Computed values

## indium mononitride (InN), (110) thin film, about 11 Å thick, with Al for the outermost In
DFT-PBE results
ionization potential (IP): 5.24 eV

## KBiO3 (space group R-3c)
DFT-PBEsol results
atomic volume: 14.7 Å³ per atom

## chromium silicon tritelluride (CrSiTe3) (space group R-3, No. 148), nanosheet, 3 layers
LDA (VWN) results
largest local magnetic moment (spin contribution): 3.107 Bohr magnetons

## ordered Ta0.5Nb0.5Al3(010) (space group C2/m, No. 12), 3.8 Å film
DFT-r2SCAN results
electronic DOS in a window of about ±0.2 eV centered on the Fermi energy: 0.892 states/eV per atom

## C40 vanadium disilicide(0001) (space group P6422, No. 181), 4.2 Å film
PW91 results
electronic DOS in a window of about ±0.2 eV centered on the Fermi energy: 0.820 states/eV per atom

## GdZnSi(11-20) (space group P-6m2, No. 187), 8.2 Å film
DFT-PBEsol results
electronic DOS in a window of about ±0.2 eV centered on the Fermi energy: 0.823 states/eV per atom
spin polarisation near the Fermi level: -6.43 %
largest local magnetic moment (spin contribution): 6.852 Bohr magnetons

## α-GeSe (space group Pnma), sheet, 1 layer
rev-vdW-DF2 results
ionization potential (IP): 4.67 eV
measured: GeSe (orthorhombic (GeS-type, Pnma)): ionisation energy = 5.47 eV (photoemission)

## ZrSSe (space group P3m1), sheet, 1 layer
rSCAN results
remark: doubtful
ionization potential (IP): 6.11 eV

## Zr2Ti2NbN5(100) (space group C2/m, No. 12), 13.4 Å film
DFT-PBEsol results
mean NN distance: 2.078 Å
geometric slab thickness excluding atomic radii: 12.21 Å
shortest interatomic contact: 1.903 Å

## ZrNCl (space group R-3m)
DFT-r2SCAN results
directionally averaged hole effective mass (harmonic mean): 0.950 m₀

## ordered Sn0.375Si0.125Ge0.5 (space group Cm, No. 8), neutral tin vacancy (VSn) (site 3 of 3), 32-atom cell, from the pure elements
DFT-PBE results
energy of formation: 1.44 eV

## Janus PtSSe (space group P3m1, No. 156), neutral sulfur vacancy (VS), 27-atom cell, from the pure elements
DFT-PBE results
remark: doubtful: it includes the strain energy of another functional's geometry
energy of formation: 1.61 eV

## Sr2H3I (space group P-3m1), S substituting for I, 1 in 4
PBE+D3 results
remark: doubtful: it includes the strain energy of another functional's geometry
substitutional energy: 1.08 eV

## half-Heusler lithium zinc nitride(110), 8.6 Å film
HSE06@PBE results
computed lowest direct bandgap: 1.653 eV
measured: bulk LiZnN (F-43m): band gap = 1.91 eV (at an unstated temperature)

## CoAuGeSi (space group Pmn21, No. 31)
DFT-PBEsol results
heat of formation: -0.11 eV atom⁻¹

## Fe2P-type Pt2Ge (space group P-62m)
DFT-PBE results
electronic DOS in a window of about ±0.2 eV centered on the Fermi energy: 0.221 states/eV per atom

## LiZnSb (space group P63mc), (11-20) surface, 6.5 Å film
DFT (LDA) results
mean NN distance: 2.630 Å
geometric slab thickness excluding atomic radii: 4.811 Å
shortest interatomic contact: 2.581 Å

## Janus SnSSe (space group P3m1), sheet, 1 layer
PET-OMat-S+D3(BJ) (machine-learned potential) results
cleavage energy: 0.34 J/m2

## NaFeO2 (space group C2/m)
DFT-PBEsol results
largest local magnetic moment (spin contribution): 3.605 Bohr magnetons
measured: NaFeO2 (β, Pna21): ordered moment = 4.2 μB (for Fe, 290 K)

## Si2GeC (space group P-4m2)
GFN1-xTB (tight binding) results
atomic volume: 16.3 Å³ per atom

## ordered ZnS0.75Se0.25 (space group Cm, No. 8)
DFT-PBEsol results
a-axis lattice constant: 14.23 Å
b: 3.833 Å
c lattice constant: 6.637 Å
mass per unit volume: 4.529 g/cm3
mean NN distance: 2.335 Å
angle between the a and c axes of the conventional cell: 117.8 degrees

## c-boron nitride(110), 7.7 Å film
HSE03 results
computed lowest direct bandgap: 4.283 eV
measured: BN (hexagonal (layered), P63/mmc): smallest direct gap = 6.42 eV (film, 300 K, photocurrent excitation spectroscopy)

## TiIrO4(100) (space group Cmmm, No. 65), 6.4 Å film
DFT (LDA) results
WF: 6.07 eV

## InGaNSb (space group R3m), (11-20) surface, 7.8 Å film
DFT-PBEsol results
ionization potential (IP): 4.49 eV